PBE predicts that PdAu3 (C2/m) (+2.4% biaxial strain in the (100) plane) has a calculated band-gap energy of 0.00 eV.
LDA predicts that YScInN₃ (P3m1, trigonal) (under biaxial strain of -1.6% in the (101̄0) plane) has a calculated band-gap energy of 1.06 eV.
PBE predicts that hexagonal-diamond germanium (remark: doubtful: it includes the strain energy of another functional's geometry) has a total energy with respect to the Cmcm structure of -69.37 meV atom⁻¹.
GFN1-xTB (tight binding) gives GaB5N3P3 (P-6m2) (at 1.5 GPa) (remark: doubtful: it relaxed to a cell whose proportions differ from the given one's by over 8%) a volume of 12.0 Å3/atom.
PBE gives GeSi₃O₈ (R3m, rhombohedral) (remark: doubtful: it includes the strain energy of another functional's geometry) a ΔHf of -2.43 eV per atom.
PBE+D3(BJ) gives Sn₄S₅Se₃ (P3m1, trigonal) (+3% biaxial strain parallel to (0001), zero out-of-plane strain) a calculated band-gap energy of 0.48 eV. Measurements on unstrained SnS1.25Se0.75 (alloy, P-3m1) find an optical gap of 1.71 eV (300 K, piezoreflectance).
PBE0 gives ScAsO4 (I-4) a calculated Eg^dir of 7.160 eV.
PBEsol gives ScInN2 (P3m1) an electron band mass of 0.20 m0.
PBEsol predicts that lanthanum copper oxyselenide (LaCuOSe) (P4/nmm, tetragonal) (under biaxial strain of +2% in the (001) plane) (remark: without LO-TO splitting) has an ω_max(Γ) of 420 1/cm.
LDA+U predicts that MgZnO2 (P3m1) (+1.5% biaxial strain in the (0001) plane) has a volume of 11.6 Å3/atom.
PBE predicts that NbCrSi (P-62m) (-0.8% uniaxial strain along [11-20]) has an electronic DOS in a window of about ±0.2 eV centered on the Fermi energy of 0.557 states/eV per atom, an energy relative to the unstrained structure of 0.804 meV atom⁻¹ and an applied uniaxial stress (σ > 0 for tension) of -2.150 GPa.
PBEsol predicts that Fe₃Ni₃Si₂ (Pmmm, orthorhombic) (under biaxial strain of +2% in the (100) plane) has an electronic DOS in a window of about ±0.2 eV centered on the Fermi energy of 0.653 states/eV per atom, a spin polarisation near the Fermi level of -49.33 % and a largest single-site spin moment (m_max) of 2.268 μB.